Calculated properties

Ba2NiTeO6 in Fm-3m by r²SCAN+U → position of the strongest infrared absorption line 599 cm-1, maximum IR mode intensity 2795 km/mol per formula unit, total IR intensity per unit volume 53.05 km/mol per Å³, IR intensity ratio I_max/ΣI 39 %, maximum phonon frequency ω_max at the Gamma point (no NAC) 705 cm-1 [measured: Ba2NiTeO6 (R-3m): highest zone-centre phonon = 752 cm⁻¹ (polycrystal, 300 K, Raman)]
RaRuO4 in Pnma by DFT-r2SCAN → magnetization M 0.00 μB/atom
HfTiO₄ in P2/c by DFT-r2SCAN → bulk modulus 200 GPa [measured: HfTiO4 (columbite-type (alpha-PbO2), disordered cations, Pbcn): bulk modulus = 147 GPa (ceramic, 300 K, high-pressure x-ray diffraction)]
Cu₅Al₉TiS₂₀ in Cm by DFT-r2SCAN → enthalpy of formation -1.00 eV/atom
ZnFeGaO₄ in Imma by r²SCAN+U → enthalpy of formation -1.90 eV/atom
TiTa₈Sn in R3m by DFT-r2SCAN → enthalpy of formation -0.03 eV/atom
KAg₃Sn₄Si₆As₁₂ in R3m, temperature: 300 by r²SCAN+rVV10 → max. principal κ_L (300 K, BTE, r2SCAN) 0.99 W/mK, lattice contribution to the thermal conductivity at 300 K (directional average, single isotope per element, r2SCAN + BTE) 0.98 W/mK, four-phonon contribution to the total scattering rate of heat-carrying phonons at 300 K (BTE, r2SCAN) 14.4 %, MFP below which phonons contribute 50% of κ_lat at 300 K (r²SCAN, BTE) 24.6 nm, lattice contribution to the thermal conductivity along a at 300 K (Boltzmann transport, r2SCAN functional) 0.99 W/mK, κ_L along b at 300 K (r2SCAN, phonon BTE) 0.99 W/mK
CaTi2SnO6 in R3, gap: G0W0, wavelength: 633, pitch: 285, height: 316 by Meep, on r²SCAN with the gap of G₀W₀@r²SCAN → efficiency of one zone of a flat lens at a wavelength of 633 nm 54 %
Sr₃Ca₂YAlSn₅O₁₈ in P3, (0001) facet by DFT-r2SCAN → surface energy per unit area 0.81 J m-2
Zn₂AlTaN₄ in Pm by Boltzmann equation in r²SCAN → relative coherence contribution to the lattice thermal conductivity at 300 K (BTE, r2SCAN) 3.50 %, κ_L anisotropy (max/min) at 300 K from the r²SCAN phonon BTE 1.68, smallest principal value of the lattice thermal conductivity tensor at 300 K from the Boltzmann transport equation with r²SCAN 8.24 W/mK, mean relative phonon linewidth at 300 K (BTE, r2SCAN) 2.49 %, Tr(κ_L)/3 (r2SCAN, T = 300 K) 10.2 W/mK
ScTiN₂ in R-3m by r²SCAN, from the Fermi surface → mean plasma energy ħω_p 5.69 eV
BaBi3 in C2/m by r²SCAN+rVV10 → volume per atom 37.2 A^3/atom
WMoO₆ in P-1 by r²SCAN+U → ρ 5.84 g/cm³, ΔE vs. competing phases 7 meV atom⁻¹
Fe₃GeTe₂ in P6₃/mmc by DFT-r2SCAN (remark: the magnetic order is undecided) → magnetization M 1.18 μB/atom [measured: saturation moment per atom = 0.7391 μB (2 K, vibrating-sample magnetometry)]
Cs2NiTe2 in Cmmm, temperature: 600, bands: hse06, doping: 21 by Boltzmann transport at a constant relaxation time (r²SCAN's bands fitted to HSE06's, with spin-orbit coupling) → CRTA Seebeck coefficient α at an n-type doping level of 10²¹ cm⁻³ and 600 K -118 μV K⁻¹, m*_cond (n-type, n = 10²¹ cm⁻³, T = 600 K) 0.91 m_0, electron complexity factor at 600 K and n = 10²¹ cm⁻³ 3.7, power factor S²σ at optimal electron doping at 600 K for a relaxation time of 10 fs 45.1 μW/(cm K²), n-type PF_max (best axis, 600 K, τ = 10 fs) 83.2 μW/(cm K²), ratio of the maximum n-type power factor along the best axis to the worst-axis power factor at the same carrier concentration and 600 K 169.8
Zn3Se2Cl2 in P-4m2 by G0W0 with spin-orbit coupling → computed band gap 3.74 eV
Eu2FeH6 in Fm-3m by DFT-r2SCAN → max. atomic moment 6.72 μ_B, net magnetization 1.70 T, energy gain of the FM state over the most stable alternative spin configuration 17 meV per magnetic atom
TiB₁₂ in Fm-3m by DFT-r2SCAN → magnetization M 0.00 μB/atom
PbSn₂O₅ in Pbam by DFT-r2SCAN → modulus of rigidity (G) 52 GPa, Young's modulus E 136 GPa
Li2NiFeO4 in P2/m by r²SCAN+U (remark: the magnetic order is undecided) → magnetization M 0.75 μB/atom
Li2NiOsIr4 in Pmm2, (001) surface, no spin by DFT-r2SCAN → surface energy per unit area 2.36 J m-2
Li₃MgHf₁₂N₁₆ in Amm2 by DFT-r2SCAN → magnetization M 0.00 μB/atom
Zn₂InPSe₂ in Imm2, temperature: 300 by Boltzmann equation in r²SCAN+rVV10 → mean phonon thermal conductivity κ_ph at 300 K calculated using r2SCAN with van der Waals corrections 12.0 W/mK, smallest principal value of the lattice thermal conductivity tensor at 300 K from the Boltzmann transport equation with r²SCAN 8.33 W/mK, κ_L anisotropy (max/min) at 300 K from the r²SCAN phonon BTE 1.75, mean relative phonon linewidth at 300 K (BTE, r2SCAN) 0.94 %, relative coherence contribution to the lattice thermal conductivity at 300 K (BTE, r2SCAN) 0.62 %
PbHfO₃ in R-3 by DFT-r2SCAN → ΔE vs. competing phases 56 meV atom⁻¹
ScZrNb₄Cu₃ in P4/nmm by DFT-r2SCAN → intrinsic resistivity at 300 K 51.9 μΩ-cm
RuAs4 in P-1 by DFT-HSE06 → computed band gap 1.17 eV
chalcopyrite BeSiAs₂ by r²SCANh → computed band gap 1.76 eV
LiAg₂PO₄ in Pmn2₁ by DFT-HSE06 → magnetization M 0.00 μB/atom
La₅Rh₃ in I-4 by DFT-r2SCAN → ρ × λ 78.3 10⁻¹⁶ Ω m², product of bulk resistivity and mean free path along the most favourable axis 72.2 10⁻¹⁶ Ω m², ρ_0λ along the worst transport axis 94.3 10⁻¹⁶ Ω m², spin polarization P of the electric current (P < 0 for minority spin) 0.00 %
SrAl₂O₄ in C2 by G0W0 with spin-orbit coupling → computed band gap 7.26 eV [measured: SrAl2O4 (P21): band gap = 6.5 eV]
Rb₃CuO₃ in P2₁/c, temperature: 300 by r²SCAN+U → κ_ph ∥ c (300 K, BTE, r2SCAN with Hubbard U) 0.91 W/mK
Hg₂Ge₂AsP₃ in C2 by Boltzmann equation in r²SCAN → r2SCAN coherence fraction κ_C/(κ_P + κ_C) at 300 K 3.00 %, average frequency-normalised phonon broadening at 300 K at the r2SCAN level 1.5 %